## NiPd (P-3m1, #164), uniaxial strain ε = -0.5% along [11-20]
DFT-PBE results
cell volume per atom: 13 A^3/atom

## tetragonal InTe (I4/mcm), -0.75% uniaxial strain along [110]
PET-OMAD-S (machine-learned potential) results
cell volume per atom: 30 A^3/atom
lab value: unstrained InTe (Fm-3m): volume 29.22 Å³/atom (diffraction)

## lautite (CuAsS), (010) in-plane biaxial strain of -0.5%
PET-OMAD-S (machine-learned potential) results
cell volume per atom: 19 A^3/atom
lab value: unstrained CuAsS (Pnma): volume 19.37 Å³/atom (diffraction)

## moschelite (mercury(I) iodide)
rev-vdW-DF2 results
cell volume per atom: 36 A^3/atom
lab value: volume 35.39 Å³/atom (diffraction)

## PdAg₃ (I4/mmm, #139), uniaxial strain ε = +1.5% along [001]
PET-OMat-S (machine-learned potential) results
cell volume per atom: 17 A^3/atom

## HfZr2TiO8 (I-42m)
MACE-MPA-0 (machine-learned potential) results
cell volume per atom: 11 A^3/atom

## YNbO₄ (yttrium niobate) (I-4m2, #119), pressure: 12 GPa
DFT-PBEsol results
cell volume per atom: 14 A^3/atom
lab value: YNbO4 (C2/c) at ambient pressure: volume 12.36 Å³/atom (diffraction)

## ordered Mg₀.₂₅Cd₀.₂₅Zn₀.₅Se (Pm, #6)
PET-MAD-S 1.6+D3(BJ) (machine-learned potential) results
cell volume per atom: 25 A^3/atom